MS-PBEl predicts that BaHfBi2 (R-3m, #166) ((0001)-plane biaxial strain: +2%) has a volume of 34.6 Å³/atom.
PET-MAD-S 1.6 (machine-learned potential) predicts that YAu2In (I4/mmm, #139) has a volume of 21.1 Å³/atom. Measurements on YAu2In (Fm-3m) find a volume of 20.58 Å³/atom (diffraction).
rSCAN gives CsNa2BN2 (I4/mmm) a volume of 16.6 Å³/atom.
HSE06 predicts that Ca4Pd (Pm-3m, #221) has a volume of 37.7 Å³/atom.
PBEsol predicts that Zn2CdS2Se (Cmc2_1, #36) has a volume of 21.9 Å³/atom.
r²SCAN+SOC predicts that B19 TiPt ((001)-plane biaxial strain: +2%) has a volume of 15.8 Å³/atom. Experiment gives unstrained TiPt (Pm-3m) a volume of 16.26 Å³/atom (diffraction).
PET-OMat-S+D3(BJ) (machine-learned potential) predicts that C2INO (P-1, #2) has a volume of 20.6 Å³/atom.
r²SCAN predicts that TiV2Co6Sn3 (Immm, #71) (at p = 16 GPa) has a volume of 12.6 Å³/atom.
r²SCAN predicts that YZrP (Fmmm, #69) has a volume of 20.9 Å³/atom.
vdW-DF-cx gives Cu3Si (P63/mmc) a volume of 11.6 Å³/atom.
r²SCAN predicts that Cu2ZnSnSeTe3 (Cm, #8) ((001)-plane biaxial strain: +2%) has a volume of 27.6 Å³/atom.
HISS gives ZrV2Mo3 (P2/m, #10) a volume of 15.5 Å³/atom.